First-principles data

Mg<sub>16</sub>O<sub>32</sub>Si<sub>5</sub>Ti<sub>3</sub> [Pm, No. 6] by DD-r²SCANH → calculated bandgap 8.37 eV
KMo<sub>4</sub>O<sub>12</sub> [C2/m, No. 12], spin-paired calculation by r²SCAN+rVV10 → formation energy per atom -2.15 eV per atom
C<sub>2</sub>Mg<sub>2</sub>Si [Ibam, No. 72] by HSEsol → cell volume per atom 11.6 Å^3/atom
Lu<sub>3</sub>N<sub>2</sub>O<sub>4</sub>Ta [P2<sub>1</sub>, No. 4] by DFT-HSE06 → cell volume per atom 12.6 Å^3/atom
F<sub>6</sub>PbPt [R-3, No. 148] by DFT-HSE06 → calculated E<sub>g</sub> (direct) 4.45 eV
Ag<sub>2</sub>Se<sub>3</sub>Tl<sub>4</sub> [C2/m, No. 12] by DFT-r2SCAN → total magnetic moment per atom 0.00 Bohr magnetons per atom
SrCo2V2O8 [I41cd] by r²SCAN+U → maximum on-site magnetic moment 2.58 μB, magnetization 0.00 T, energy gain of the FM state over the most stable alternative spin configuration -14 meV per magnetic atom
Li6Cd3As4 [R3m] by DFT-r2SCAN → crystallographic density D<sub>x</sub> 4.61 g/cm^3, cohesive energy E<sub>c</sub> 2.50 eV per atom
P<sub>2</sub>Sr<sub>2</sub>Th [R-3m, No. 166] by DFT-PBE → cell volume per atom 33.3 Å^3/atom
BaFFeO<sub>2</sub> [Pma2, No. 28] by DFT-r2SCAN → maximum on-site magnetic moment 3.69 μB, magnetization 0.00 T, energy gain of the FM state over the most stable alternative spin configuration -307 meV per magnetic atom; vs observed: BaFFeO2 (6H hexagonal perovskite, P63/mmc): ordered moment = 3.32 μB (for Fe, 300 K, neutron powder diffraction)
Cs2LiPtCl6 [P4/mmm] by r²SCAN+rVV10 → total magnetic moment per atom 0.00 Bohr magnetons per atom
F<sub>4</sub>Pd [R-3, No. 148] by DFT-HSE06 → calculated bandgap 1.06 eV
GdN<sub>5</sub>Sn<sub>3</sub> [Cmcm, No. 63] by DFT-PBE → cell volume per atom 13.2 Å^3/atom
F<sub>2</sub>Ti [P4<sub>2</sub>/mnm, No. 136] by r²SCAN+U → crystallographic density D<sub>x</sub> 3.56 g/cm^3; vs observed: F2Ti (phase not stated): density = 3.79 g/cm³ (powder, 298 K)
H<sub>13</sub>Ti<sub>2</sub>V<sub>4</sub> [Amm2, No. 38] by DFT-r2SCAN → total magnetic moment per atom 0.00 Bohr magnetons per atom
CoO<sub>5</sub>PdSr<sub>3</sub> [C2/c, No. 15] by r²SCAN+U → crystallographic density D<sub>x</sub> 5.85 g/cm^3, E<sub>compound</sub> − E<sub>competing</sub> phases -2 meV per atom